rutile (titanium(IV) oxide) | B3LYP | calculated band gap Eg: 3.7 eV [experiment: band gap = 3.0 eV (rutile)]
InGaAl2SbAs3 (No. 6), external pressure of 3 GPa | r²SCAN | calculated band gap Eg: 0.3 eV
SnSiC2 (No. 186), P3m1 site ordering, fraction of unlike pairs = 50% | PBEsol | calculated band gap Eg: 1.0 eV
spinel CdIn2O4 (Fd-3m) | RPBE | calculated band gap Eg: 1.0 eV
PbSnSTe (No. 25), (001) biaxial strain, ε = -3% | PBEsol | calculated band gap Eg: 0.0 eV
rhombohedral barium metatitanate, +1% axial strain in the [0001] direction | HSE06 | calculated band gap Eg: 4.1 eV [experiment: unstrained BaTiO3 (perovskite, P4mm): band gap = 3.3 eV (approximate)]
HfTiSiGe (Pm), -3% biaxial strain in the (001) plane, other dimensions held | PBEsol | calculated band gap Eg: 0.0 eV
tetragonal germanium(IV) oxide, (001) biaxial strain, ε = -3% | GW (G₀W₀@PBE) | calculated band gap Eg: 3.5 eV [experiment: unstrained GeO2 (rutile, P42/mnm): optical gap = 5.35 eV (direct-allowed transition)]
Ga4Se3S (No. 156), (0001) biaxial strain, ε = -2.4% | GLLB-SC | calculated band gap Eg: 2.3 eV
Mn3SnAs (R-3m) | HSEsol (remark: not the ground state) | calculated band gap Eg: 0.0 eV
GeSiN2O (Cm) | HSE06@PBE | calculated band gap Eg: 5.3 eV
vacancy-ordered double perovskite caesium hafnium chloride | PW91 | calculated band gap Eg: 4.2 eV [experiment: optical gap = 5.6 eV (powder, photoluminescence excitation maximum of the intrinsic 375 nm emission)]
CdZn2O3 (No. 156) | LDA | calculated band gap Eg: 0.0 eV
Ge2Sc2Te5 (No. 164), biaxially strained by +2.4% in the (0001) plane, cell otherwise fixed | rVV10 | calculated band gap Eg: 0.9 eV
HfTi3AlN3 (P-6m2), +1% uniaxial strain along [11-20] | PBE | calculated band gap Eg: 0.0 eV
Al2SeS, sheet | HSE06 | calculated band gap Eg: 2.9 eV
Co3Au (No. 221), +3% axial strain in the [111] direction | optB88-vdW | calculated band gap Eg: 0.0 eV
MgSnSiO5 (No. 38), +2.4% axial strain in the [001] direction | HSE06 | calculated band gap Eg: 3.9 eV
CoNiSi4 (R-3m), +3% uniaxial strain along [0001] | r²SCAN | calculated band gap Eg: 0.0 eV
PbCdS2O6 (No. 6), +3% axial strain in the [001] direction | PBEsol | calculated band gap Eg: 2.7 eV
NbWMo2Se8 (Pmm2), +1.6% biaxial strain in the (010) plane | optB88-vdW | calculated band gap Eg: 0.0 eV
Li2SrTaNbO7 (Cmmm) | HSE06@PBE | calculated band gap Eg: 3.8 eV
W2Mo2S7Se, 2D sheet, in-plane εxx = εyy = +0.5% | PBEsol | calculated band gap Eg: 1.6 eV
Pb4SiGe3 (No. 6) | SCAN | calculated band gap Eg: 0.0 eV
beta-moly disilicide, (0001) biaxial strain, ε = +2% | HSEsol | calculated band gap Eg: 0.5 eV
HfTi2Si2 (No. 139) | PBE | calculated band gap Eg: 0.0 eV
GaBP2 (P3m1), +0.8% biaxial strain in the (0001) plane | PBE+D3(BJ) | calculated band gap Eg: 0.3 eV
PbHgSSe (No. 25) | AM05 | calculated band gap Eg: 0.0 eV
magnesium metavanadate (MgV2O6) (No. 12), external pressure of 10 GPa | PBE | calculated band gap Eg: 2.6 eV
wurtzite boron nitride, +3% axial strain in the [0001] direction | PBE+D3(BJ) | calculated band gap Eg: 5.2 eV [experiment: unstrained BN (hexagonal, P63/mmc): band gap = 5.95 eV (single crystal, direct)]
CdBeSSe (Pmm2) | GW (G₀W₀@PBE) | calculated band gap Eg: 2.6 eV
MoSSe (No. 187), biaxially strained by +3.6% in the (0001) plane, cell otherwise fixed | GFN1-xTB (tight binding) (remark: doubtful: it relaxed to a cell whose proportions differ from the given one's by over 8%) | calculated band gap Eg: 0.1 eV [experiment: MoSSe (P3m1): optical gap = 1.68 eV (film, 1 layer, photoluminescence)]